Calculated properties

Task: estimate the r²SCAN result for CuNi4La2Si3 [P-4m2] ((110)-plane biaxial strain: -1%).
Answer: out-of-plane strain normal to (110) 1.514 %

Q: What does WC give for FeCoPdNi [P2/m] (-0.5% biaxial strain in the (001) plane)?
A: The mean atomic volume is 11.8 Å^3/atom.

Task: estimate the MACE-MPA-0 (machine-learned potential) result for GePtO4 [I41md].
Answer: B0 179 GPa

Q: What does PET-OMat-S (machine-learned potential) give for ZnBr3 [C2] (on the lattice of CdBr3) (remark: doubtful: it relaxed to a cell whose proportions differ from the given one's by over 8%)?
A: The B0 is 2 GPa.

Task: estimate the MACE-MPA-0 (machine-learned potential) result for Ni5Ba6O15 [R32] (under 9 GPa).
Answer: mean atomic volume 13.3 Å^3/atom

Q: What does HSE06 give for LaAu2GeSb [P4/nmm]?
A: The electronic density of states near the Fermi level (within about 0.2 eV) is 0.234 states/eV per atom.

Task: estimate the TM result for Fe5HfB2 [Immm].
Answer: magnetic moment per atom 1.21 Bohr magnetons per atom

Task: estimate the MVS result for Hf2VNi3 [R-3m].
Answer: electronic density of states near the Fermi level (within about 0.2 eV) 1.042 states/eV per atom

Q: What does PBEsol give for Ni2RhCo3 [P3m1]?
A: The mean atomic volume is 11.1 Å^3/atom.

Task: estimate the PBEsol result for ordered Cd0.8Zn0.2S0.8Te0.2 [Imm2].
Answer: elastic-constant Debye temperature TD 212.8 K

Q: What does r²SCAN give for WNi3 [P63/mmc] (+3.6% biaxial strain in the (11-20) plane, other dimensions held)?
A: The average nearest-neighbor distance is 2.507 Å, the shortest Ni nearest-neighbour distance is 2.495 Å and the distance from Ni to its farthest first-shell neighbor is 2.669 Å.

Task: estimate the r2SCAN+D3(BJ) result for C5H10N2O5 [C2/c] (under 1.5 GPa).
Answer: mean atomic volume 7.9 Å^3/atom
In experiments on C5H10N2O5 (C2/c) at ambient pressure, the volume is 8.90 Å³/atom (150 K, diffraction).